Computed values

## tetragonal VTiO4 (#119), +1.5% biaxial strain in the (110) plane
DFT-PBEsol results
density of states within about 0.2 eV of the Fermi level: 0.531 states/eV per atom
spin polarisation near the Fermi level: 90.82 %
largest spin moment on one atom: 0.927 μB
energy relative to the unstrained cell: 2.872 meV/atom
mean in-plane stress, positive in tension: 2.962 GPa

## In2SeS, sheet
DFT-HSE06 results
calculated band gap: 2.72 eV

## ideal β-cristobalite GeO2 (Fd-3m)
DFT-PBEsol results
lattice constant a: 8.016 Å
density: 2.699 g/cm³
mean distance to the nearest neighbour: 1.735 Å
shortest distance from Ge to its first shell of neighbours: 1.735 Å
longest distance from Ge to its first shell of neighbours: 1.735 Å
experimental value: GeO2 (amorphous, glass): density = 3.65 g/cm³

## CsCl-type CdAu, +2.4% biaxial strain in the (001) plane
revPBE results
density of states within about 0.2 eV of the Fermi level: 0.257 states/eV per atom
mean Fermi velocity: 14.87 10⁵ m/s
energy relative to the unstrained cell: 5.647 meV/atom
mean in-plane stress, positive in tension: 1.368 GPa

## rhombohedral NiRuTi2Si2 (#166)
PET-OMat-S (machine-learned potential) results
remark: without LO-TO splitting
highest zone-center phonon: 315 cm-1

## Pb3CdSSe3 (R3m), -2% biaxial strain in the (0001) plane
DFT-PBEsol results
energy relative to the unstrained cell: 5.521 meV/atom
mean in-plane stress, positive in tension: -1.673 GPa

## MgTe (F-43m)
SevenNet-0 (machine-learned potential) results
shear modulus (Hill average): 11.94 GPa
Young's modulus (Hill average): 32.18 GPa
elastic constant C11: 45.76 GPa
elastic constant C12: 30.02 GPa
elastic constant C44: 15.78 GPa
Poisson's ratio (Hill average): 0.348

## orthorhombic Au2RbBr3 (#63)
DFT-PBE results
electron effective mass: 0.45 m_e

## Ni (Fm-3m)
AM05 results
density of states within about 0.2 eV of the Fermi level: 1.690 states/eV per atom
mean Fermi velocity: 2.812 10⁵ m/s
spin polarisation near the Fermi level: -79.57 %
shear modulus (Hill average): 108.2 GPa
Young's modulus (Hill average): 279.9 GPa
elastic constant C11: 315.6 GPa
experimental value: shear modulus = 76 GPa (fcc), Young's modulus = 200 GPa (annealed), C11 = 246.5 GPa (fcc)

## orthorhombic Ti2SrBaO6 (#25)
optB86b-vdW results
remark: doubtful: it includes the strain energy of another functional's geometry
formation energy: -3.39 eV/atom

## monoclinic Ru5Nb2Ti3 (#10)
DFT-r2SCAN results
formation energy: -0.61 eV/atom

## trigonal CrTi2CN2 (#164), -0.75% biaxial strain in the (11-20) plane
DFT-PBEsol results
density of states within about 0.2 eV of the Fermi level: 0.303 states/eV per atom
spin polarisation near the Fermi level: -20.32 %
largest spin moment on one atom: 2.207 μB
energy relative to the unstrained cell: 1.978 meV/atom
mean in-plane stress, positive in tension: -4.507 GPa

## orthorhombic Ni2CoMn (#47), -0.8% uniaxial strain along [100]
MEAM (force field) results
energy relative to the unstrained cell: 0.480 meV/atom
uniaxial stress, positive in tension: -1.717 GPa

## tetragonal Cd3SnSe2Te2 (#99), -1.6% uniaxial strain along [110]
rev-vdW-DF2 results
volume: 26.4 Å³/atom

## orthorhombic In4Ni (#68), +2% biaxial strain in the (001) plane
DFT-PBEsol results
density of states within about 0.4 eV of the Fermi level: 0.496 states/eV per atom

## rhombohedral MoHfCN (#160), on the lattice of TiMoCN
DFT-PBE results
mean distance to the nearest neighbour: 2.136 Å
mean distance from the Hf site to its 6 nearest neighbours: 2.177 Å

## Cd2SeTe (R-3m)
DFT (LDA) results
density of states within about 0.2 eV of the Fermi level: 0.334 states/eV per atom
mean Fermi velocity: 5.089 10⁵ m/s

## cubic LiPtSi (#216), +3% biaxial strain in the (001) plane
DFT (LDA) results
remark: without LO-TO splitting
highest zone-center phonon: 458 cm-1

## tetragonal Ti2PbGeO6 (#99)
DFT-PBEsol results
remark: doubtful
electron effective mass: 1.05 m_e

## orthorhombic BaSi2
DFT (LDA) results
calculated smallest direct gap: 0.825 eV
experimental value: BaSi2 (Pnma): smallest direct gap = 1.39 eV (film, 500 nm, 295 K, direct absorption edge from photocurrent spectrum)

## MnS (P63/mmc)
SevenNet-l3i5 (machine-learned potential) results
volume: 16.8 Å³/atom
experimental value: MnS (F-43m): volume = 21.95 Å³/atom (diffraction)

## monoclinic Zn5Mg2O7 (#8), +2.4% biaxial strain in the (001) plane, other dimensions held
DFT-PBEsol results
electron effective mass: 0.19 m_e

## CdY2S4 thiospinel, at 1 GPa
DFT (LDA) results
electron effective mass: 0.20 m_e

## orthorhombic Sn2In2Ag2Au3 (#44), -2.25% biaxial strain in the (100) plane, other dimensions held
SevenNet-0 (machine-learned potential) results
energy relative to the unstrained cell: 10.19 meV/atom
mean in-plane stress, positive in tension: -3.224 GPa